monoclinic calcium metatantalate in C2/m, No. 12, V(Ta)^{0}, 36-atom supercell | r2SCAN+rVV10 | computed largest eigenvalue gap in the neighborhood of the Fermi level: 3.261 eV | computed E_gap (HOMO-LUMO): 0.549 eV; vs experimental value: undoped CaTa2O6 (phase not stated): band gap = 4.0 eV
CuBS2 in I-42d, Zn substituting for Cu, 10% Zn | r2SCAN+D4 | computed largest eigenvalue gap in the neighborhood of the Fermi level: 1.829 eV | computed E_gap (HOMO-LUMO): 0.000 eV; vs experimental value: CuBS2 (I-42d): optical gap = 3.61 eV (at an unstated temperature, by diffuse reflectance, on a powder)
KNaS in Pnma | HSEsol | computed largest eigenvalue gap in the neighborhood of the Fermi level: 3.610 eV | computed E_gap (HOMO-LUMO): 3.610 eV
calciotantite (CaO11Ta4) | HSE06 | computed largest eigenvalue gap in the neighborhood of the Fermi level: 5.161 eV | computed E_gap (HOMO-LUMO): 5.161 eV; vs experimental value: band gap = 4.4 eV (powder)
monoclinic Mg3Pb5S7Se in Cm, No. 8, Se(Pb)^{0} (site 2 of 5), 48-atom supercell | M11 | computed largest eigenvalue gap in the neighborhood of the Fermi level: 5.198 eV | computed E_gap (HOMO-LUMO): 5.198 eV
chalcopyrite AgInS2 in I-42d, W substituting for In, 1 in 8 | HSE06 (remark: doubtful: the moment doesn't fit the electron count, so bands are partly filled on this k-mesh) | computed largest eigenvalue gap in the neighborhood of the Fermi level: 0.832 eV | computed E_gap (HOMO-LUMO): 0.000 eV | net magnetic moment of the simulation cell (spin only): 1.25 Bohr magnetons | highest spin magnetic moment among all atomic sites: 0.873 Bohr magnetons; vs experimental value: undoped AgInS2 (chalcopyrite, I-42d): band gap = 1.9 eV (298 K, low-temperature form)
orthorhombic GeSi in Pmmn, No. 59 | r2SCAN0+SOC | computed largest eigenvalue gap in the neighborhood of the Fermi level: 1.411 eV | computed E_gap (HOMO-LUMO): 1.411 eV; vs experimental value: Si0.5Ge0.5 (alloy, amorphous): optical gap = 1.43 eV (film, hydrogenated a-Si,Ge:H, about 50 at.% Ge, magnetron sputtered, Tauc plot)
trigonal Cd4S5SeZn2 in P3m1, No. 156, V(Cd)^{0} (site 4 of 4), 36-atom supercell | HSE06 (remark: doubtful: the moment doesn't fit the electron count, so bands are partly filled on this k-mesh) | computed largest eigenvalue gap in the neighborhood of the Fermi level: 1.705 eV | computed E_gap (HOMO-LUMO): 0.000 eV | net magnetic moment of the simulation cell (spin only): 1 Bohr magnetons | highest spin magnetic moment among all atomic sites: 0.194 Bohr magnetons
rhombohedral Al2As8Ga5In in R3m, No. 160, In(Ga)^{0} (site 3 of 5), 48-atom supercell | HSEsol | computed largest eigenvalue gap in the neighborhood of the Fermi level: 0.957 eV | computed E_gap (HOMO-LUMO): 0.957 eV
orthorhombic dicadmium stannate, vanadium-on-Sn substitution, 1-in-4 replacement | HISS | computed largest eigenvalue gap in the neighborhood of the Fermi level: 3.431 eV | computed E_gap (HOMO-LUMO): 3.431 eV | net magnetic moment of the simulation cell (spin only): 1 Bohr magnetons | highest spin magnetic moment among all atomic sites: 0.859 Bohr magnetons
Al3B2P5 in R3m, Ga substituting for Al (site 2 of 3), 1 in 9 | SCAN+rVV10 | computed largest eigenvalue gap in the neighborhood of the Fermi level: 1.170 eV | computed E_gap (HOMO-LUMO): 1.170 eV
orthorhombic Na3O4Pu in Fmmm, No. 69, Ar(i)^{0}, 32-atom supercell | HISS | computed largest eigenvalue gap in the neighborhood of the Fermi level: 1.917 eV | computed E_gap (HOMO-LUMO): 0.641 eV | net magnetic moment of the simulation cell (spin only): 12 Bohr magnetons | highest spin magnetic moment among all atomic sites: 2.844 Bohr magnetons
Zr3WN6 in Cmc21, neutral Ar interstitial, 40-atom cell | DD-RSH-CAM+SOC | computed largest eigenvalue gap in the neighborhood of the Fermi level: 2.255 eV | computed E_gap (HOMO-LUMO): 2.255 eV
CsAgO in I4/mmm | HSE12 | computed largest eigenvalue gap in the neighborhood of the Fermi level: 3.133 eV | computed E_gap (HOMO-LUMO): 3.133 eV
MoSTe, Sb(Mo) (8-fold site) in a sheet, 1-in-12 replacement | HSE06 (remark: doubtful) | computed largest eigenvalue gap in the neighborhood of the Fermi level: 0.625 eV | computed E_gap (HOMO-LUMO): 0.625 eV
LiCoPO4 in C2/c, neutral O vacancy (3-fold site), 42-atom cell | HSE06 | computed largest eigenvalue gap in the neighborhood of the Fermi level: 3.793 eV | computed E_gap (HOMO-LUMO): 3.793 eV | net magnetic moment of the simulation cell (spin only): 18 Bohr magnetons | highest spin magnetic moment among all atomic sites: 2.712 Bohr magnetons; vs experimental value: undoped LiCoPO4 (Pnma): optical gap = 4.6 eV (powder, main absorption edge in diffuse reflectance)
KGaH in C2/m, Rb substituting for K, 1 in 24 | HSE06 (remark: doubtful) | computed largest eigenvalue gap in the neighborhood of the Fermi level: 0.310 eV | computed E_gap (HOMO-LUMO): 0.310 eV
tetragonal lithium zinc orthophosphate in I-4, No. 82, Sn(P), 1-in-5 replacement | r²SCAN | computed largest eigenvalue gap in the neighborhood of the Fermi level: 3.728 eV | computed E_gap (HOMO-LUMO): 0.000 eV
tetragonal Ge2NiPtTi2 in P-4m2, No. 115, Si(Ge), 1-in-8 replacement | PBEsol | computed largest eigenvalue gap in the neighborhood of the Fermi level: 0.369 eV | computed E_gap (HOMO-LUMO): 0.369 eV
monoclinic AlClS in P2_1/m, No. 11, Cl(i)^{0}, 48-atom supercell | r2SCAN+D3(BJ) (remark: doubtful) | computed largest eigenvalue gap in the neighborhood of the Fermi level: 3.909 eV | computed E_gap (HOMO-LUMO): 0.000 eV
titanite-type CaGe2O5 in C2/c, No. 15, Na(Ca), 1-in-4 replacement | HSE06 | computed largest eigenvalue gap in the neighborhood of the Fermi level: 2.612 eV | computed E_gap (HOMO-LUMO): 1.813 eV | net magnetic moment of the simulation cell (spin only): 1 Bohr magnetons | highest spin magnetic moment among all atomic sites: 0.710 Bohr magnetons
orthorhombic Al3N4Sc in Amm2, No. 38, P(N) (next to 4 Al), 1-in-32 replacement | DD-RSH-CAM | computed largest eigenvalue gap in the neighborhood of the Fermi level: 4.035 eV | computed E_gap (HOMO-LUMO): 4.035 eV
InAl3N4 in P21, Si substituting for N (site 1 of 4), 1 in 16 | HISS (remark: doubtful) | computed largest eigenvalue gap in the neighborhood of the Fermi level: 1.550 eV
orthorhombic Al2GaInN4 in Amm2, No. 38, As(N) (next to 2 Al and 2 Ga), 1-in-32 replacement | DD-r2SCANH+SOC | computed largest eigenvalue gap in the neighborhood of the Fermi level: 3.155 eV | computed E_gap (HOMO-LUMO): 3.155 eV